At the LDA (VWN) level, MgRuGa (space group Pmmm, no. 47) (+0.8% biaxial strain in the (100) plane) shows a DOS within ~0.2 eV of E$_{F}$ of 0.624 states/eV per atom and a ⟨v$_{F}$⟩ of 4.340 10⁵ m/s.
According to r2SCAN, Li$_{3}$InAg$_{2}$At$_{6}$ (space group P31m, no. 157) has a direction-averaged hole mass m$_{h}$ (harmonic mean) of 1.391 m₀.
According to PET-OMat-S (machine-learned potential), TaVIr$_{2}$O$_{8}$ (space group Immm, no. 71) has a lowest q = 0 optical phonon frequency ν$_{opt}$ (minus sign if imaginary) of 107.8 cm⁻¹.
At the MACE-MPA-0 (machine-learned potential) level, In$_{3}$Al$_{3}$PSb$_{5}$ (space group P3m1, no. 156) shows a G$_{Hill}$ of 21.21 GPa, a Young's modulus (Voigt–Reuss–Hill average) of 55.45 GPa, a C11 of 75.24 GPa, a C12 of 36.64 GPa, a C13 of 27.91 GPa and a C33 of 95.98 GPa.
According to PBEsol, CsNaLi2Sn2S4 (space group Cm) has a lowest q = 0 optical phonon frequency ν$_{opt}$ (minus sign if imaginary) of 15.66 cm⁻¹, an average high-frequency dielectric constant of 5.272 and a polarization-averaged long-wavelength refractive index of 2.296.
According to r2SCAN, Al$_{7}$As$_{6}$Sb (space group R3m, no. 160) (remark: without LO-TO splitting) has a maximum zone-center phonon frequency (no LO-TO splitting) of 391 cm⁻¹.
According to HSE12s, Zr6IrPd (space group I4/mmm) has a volume per atom of 20.5 Å^3/atom.
According to r²SCAN+D3(BJ)-ATM, HfSi2C3 (space group P3m1) (remark: without LO-TO splitting) has a maximum zone-center phonon frequency (no LO-TO splitting) of 918 cm⁻¹.
At the PBEsol level, SrNbNO$_{2}$ (space group I4cm, no. 108) (+1% uniaxial strain along [110]) shows a volume per atom of 13.1 Å^3/atom.
According to HISS, RuPd$_{2}$NiGe$_{2}$ (space group P$\bar{4}$m2, no. 115) (+1% uniaxial strain along [001]) has a calculated band gap of 0.00 eV.
According to DD-r²SCANH, sulfurous anhydride (space group P2$_{1}$, no. 4) has a calculated band gap of 7.42 eV.
According to MACE-MPA-0 (machine-learned potential), KO$_{2}$Cl (space group C2/c, no. 15) has a volume per atom of 21.4 Å^3/atom. In the lab, KO2Cl (Cmcm) shows a volume of 18.07 Å³/atom (293 K, diffraction).